Computed values

ordered InP0.5Sb0.5 in P-4m2 | r2SCAN meta-GGA (remark: doubtful: the gap is so narrow that the bands may be crossed or inverted) | computed direct band gap 0.074 eV
tin diselenide (SnSe2) in Fd-3m | r2SCAN meta-GGA | computed direct band gap 0.711 eV [experiment: SnSe2 (CdI2 type (C6), P-3m1): smallest direct gap 1.62 eV (direct transition, optical absorption)]
rock-salt CsF in Fm-3m, at 2 GPa | AM05 | computed direct band gap 5.731 eV
ZrSc2SrO6 in P4/mmm | DFT (PBEsol) | computed direct band gap 1.382 eV
GeSiO4 in Cc, +2% biaxial strain in the (100) plane | HSE06@PBE | computed direct band gap 6.592 eV
TiCuLi2NaSe4 in P-42m, (001)-plane biaxial strain: -1% | DFT (PBE) | computed direct band gap 1.854 eV
TiPbSr2O6 in P4mm | DFT (PBE) | computed direct band gap 1.537 eV
aluminum thiophosphate (AlPS4) in I222 | HSE06@PBE | computed direct band gap 3.702 eV
ordered In0.25Ga0.5Al0.25P in Pm, cell parameters taken from InGa2AlAs4 | PBE+D3 | computed direct band gap 0.445 eV
MgO in Fm-3m, -1.5% uniaxial strain along [110] | GW (G0W0 from PBE) | computed direct band gap 6.957 eV [experiment: unstrained MgO (magnesia, Fm-3m): band gap 7.8 eV]
germanium diselenide (GeSe2) in P3_221 | DFT-LDA | computed direct band gap 1.002 eV [experiment: GeSe2 (P21/c): band gap 2.5 eV (crystalline)]
ordered Hg0.25Mg0.75S in P3m1 | HSE06@PBE | computed direct band gap 2.205 eV
ordered Mo0.75W0.25S2, two-dimensional crystal, biaxially strained in plane by +3.2% | DFT-LDA | computed direct band gap 1.511 eV
AlBN2 in P-6m2, at 8 GPa | HSE06@PBE | computed direct band gap 3.276 eV
ordered AlTe0.25Se0.25S0.5 in Pm | HSE06@PBE | computed direct band gap 2.338 eV
rocksalt calcium sulfide, +4.5% shear deformation between [110] and [001] | GW (G0W0 from PBE) | computed direct band gap 4.937 eV [experiment: unstrained CaS (NaCl structure, Fm-3m): smallest direct gap 5.34 eV (2 K, at X)]
BiTeCl in P63mc, +1.6% biaxial strain in the (0001) plane | GW (G0W0 from LDA) | computed direct band gap 1.586 eV [experiment: BiTeCl (P63mc): band gap 0.77 eV (an absorption edge that doping may raise slightly, at 5 K, by infrared transmission, on thin flakes)]
cubic Ca3PCl3 | AM05 | computed direct band gap 1.768 eV
ordered Sn0.2Si0.8C in Cm | HSE06@PBE | computed direct band gap 2.223 eV
GaAlN2 in P3m1 | DFT-LDA | computed direct band gap 3.020 eV
lanthanum niobate (LaNbO4) in P-4m2 | HSE06@PBE | computed direct band gap 3.980 eV [experiment: LaNbO4 (monoclinic fergusonite, C2/c): band gap 4.35 eV (powder, UV-vis diffuse reflectance)]
ordered W0.5Mo0.5S1.5Se0.5 in P3m1 | DFT-LDA | computed direct band gap 1.224 eV
ordered Sc0.5In0.5N in P3m1 | GW (G0W0 from PBE) | computed direct band gap 1.954 eV
ordered Sc0.4In0.4Ga0.2N in R3m, (0001)-plane biaxial strain: -1% | DFT (PBEsol) | computed direct band gap 1.378 eV